1. ZnLa<sub>2</sub>O<sub>2</sub>Cl<sub>4</sub> in P-4m2, no. 115: r²SCAN+rVV10, Reuss's bound at 300 K Reuss bulk modulus at 300 K by r2SCAN 32 GPa
2. iron trifluoride in Imma, no. 74: r²SCAN+U calculated band gap 4.2 eV
3. barium orthotitanate in I4/mmm, no. 139: DFT-r2SCAN energy of formation -3.3 eV per atom [lab value: Ba2TiO4 (P21/c): formation enthalpy -2243 kJ/mol, or -3.321 eV per atom]
4. Al<sub>3</sub>O<sub>3</sub>N in Ima2, no. 46: DFT-r2SCAN shear modulus 143 GPa, Young's modulus 355 GPa [lab value: Al3O3N (spinel, Fd-3m): Young's modulus 330 GPa (298 K)]